Calculated properties

* InGaAl3Sb5 (indium gallium aluminum antimonide) in Cm, no. 8, +1.6% (001) biaxial strain, out-of-plane dimension fixed: r2SCAN meta-GGA harmonic mean of the directional hole effective masses 0.135 m_e, strain energy E_s 5.663 meV/atom, mean in-plane normal stress in the tension-positive convention 1.817 GPa
* intermetallic Pd4CuGa in C2/m, no. 12: PET-OMAD-S (machine-learned potential) lowest optical-branch frequency at the BZ center (negative for an imaginary mode) 65.62 1/cm
* Li8TiSnO8 (lithium titanium tin oxide) in Amm2, no. 38: GW (G0W0@r²SCAN) calculated minimum direct band gap 6.095 eV
* SiH3Br in Cmc2_1, no. 36: HSE06+D3 volume per atom 18.4 Å^3/atom
* Gd2Si2O7 in C2/m: r2SCAN meta-GGA (remark: doubtful) harmonic mean of the directional hole effective masses 2.319 m_e
* high tridymite (SiO2), +3.6% [1-100]/[0001] shear strain: LMBJ calculated minimum direct band gap 9.132 eV [expt.: unstrained SiO2 (P42/mnm): optical gap = 8.75 eV (single crystal, 290 K, optical absorption threshold)]
* Cd5Mg2Se2Te5 in R3m: DFT (PBEsol) heat of formation -0.56 eV/atom
* C6H2B2Cl2S4 in P-1, no. 2, external pressure of 2 GPa: HSE06+D3 a 4.916 Å, lattice constant b 6.520 Å, c lattice constant 8.767 Å, theoretical density 1.985 g/cc, ⟨d_NN⟩ 1.485 Å, mean S-site bond distance (CN = 2) 1.755 Å
* C12H4I4O2S4 in P-1, no. 2, external pressure of 1.5 GPa: rVV10 volume per atom 15.5 Å^3/atom [expt.: C12H4I4O2S4 (P-1) at ambient pressure: volume = 17.76 Å³/atom (300 K, diffraction)]
* Hg3ZnS2Te2 in P3m1, no. 156, keeping the Cd3ZnS2Te2 lattice: PBE0 (remark: doubtful: the run may have ended in a false, metastable or unconverged electronic or spin state) calculated electronic band gap 0.56 eV
* Si4AsN3O2 in P1, no. 1, P1 ordering, 42% unlike pairs: r2SCAN meta-GGA volume per atom 13.2 Å^3/atom
* intermetallic Pd8Ni3Pt in P1, no. 1, -1.6% [100] uniaxial strain: DFT (PBEsol) longest Pt bond length in the first coordination shell 2.843 Å, mean transverse strain ε_trans 0.662 %
* wurtzite ZnTe: DFT (PBEsol) volume per atom 27.7 Å^3/atom [expt.: volume = 27.59 Å³/atom (diffraction)]
* CsNbO3 (cesium niobium oxide) in R3m, no. 160: vdW-DF-cx (remark: doubtful: the cell is unstable against strain in DFT) elastic stiffness coefficient c11 165.4 GPa, elastic stiffness coefficient c12 49.47 GPa, elastic stiffness coefficient c13 18.66 GPa, elastic stiffness coefficient c33 171.4 GPa, elastic stiffness coefficient c44 12.77 GPa
* InGaAl5P7 (indium gallium aluminum phosphide) in R3m, no. 160: PBEsol+D3(BJ) volume per atom 20.6 Å^3/atom
* intermetallic Cu3Ti in Pmmn, no. 59: MACE-MPA-0 (machine-learned potential) volume per atom 13.1 Å^3/atom